## GaBiS4 in Cmmm
DFT (LDA) results
ΔEf: -0.10 eV/atom

## CaBi2ZrO6 in R-3
MACE-MPA-0 (machine-learned potential) results
ΔEf: -2.36 eV/atom

## Cs2AsCl5 in I4mm
vdW-DF-cx results
ΔEf: -1.55 eV/atom

## BaSr2Sc3Sn3H3 in R32
DFT-r2SCAN results
ΔEf: -0.62 eV/atom

## YWN3 in P21/m
WC results
remark: doubtful: it includes the strain energy of another functional's geometry
ΔEf: -1.32 eV/atom

## Li4Hf2ZnIn5 in I4/mmm
PET-OMAD-S (machine-learned potential) results
ΔEf: -0.25 eV/atom

## YNi6P4 in P-6m2
DFT-HSE06 results
remark: doubtful: it includes the strain energy of another functional's geometry
ΔEf: -0.75 eV/atom

## AgAuCuVTe4 in P222
DFT (LDA) results
remark: doubtful: it includes the strain energy of another functional's geometry
ΔEf: -0.12 eV/atom

## Hf2Sn in P6_3/mmc
WC results
ΔEf: -0.35 eV/atom

## SrCF in C2/m
SevenNet-0+D3(BJ) (machine-learned potential) results
ΔEf: -1.99 eV/atom

## Mg2CuSn in F-43m
DFT (LDA) results
remark: doubtful: it includes the strain energy of another functional's geometry
ΔEf: 0.05 eV/atom

## Sn2Si3 in Cm
vdW-DF2 results
ΔEf: 0.17 eV/atom

## TiNb2Si2C5 in P3m1
PET-MAD-S 1.6 (machine-learned potential) results
ΔEf: -0.16 eV/atom

## Sc5YO9 in P3m1
r2SCAN+rVV10 results
ΔEf: -3.80 eV/atom

## MnVFe10 in C2/m
DFT-PBEsol results
remark: doubtful
ΔEf: -0.03 eV/atom

## Y2PtAu in Fm-3m
DFT-r2SCAN results
ΔEf: -1.12 eV/atom

## Sc3S4 in I4/mmm
PET-MAD-S 1.6 (machine-learned potential) results
ΔEf: -2.19 eV/atom

## RbICl2 in P6_3/mmc
DFT-PBEsol results
ΔEf: -1.21 eV/atom
observed: RbICl2 (Pnma): formation enthalpy -491.3 kJ/mol (powder, reaction calorimetry with aqueous silver nitrate)

## GaAl5N4P2 in P3m1
PET-OMAD-S (machine-learned potential) results
ΔEf: -0.85 eV/atom

## Zr5C2N3 in P-6m2
DFT-PBEsol results
ΔEf: -1.01 eV/atom

## PbCaF4 in I4_1/amd
r2SCAN+rVV10+SOC results
ΔEf: -3.35 eV/atom

## Ti2AlN in R3m
DFT-PBEsol results
ΔEf: -1.27 eV/atom

## Sr2RhGaN in P4/mmm
DFT-HSE06 results
remark: doubtful: it includes the strain energy of another functional's geometry
ΔEf: -0.41 eV/atom

## InBiO2 in P63/mmc
SevenNet-0 (machine-learned potential) results
ΔEf: -1.22 eV/atom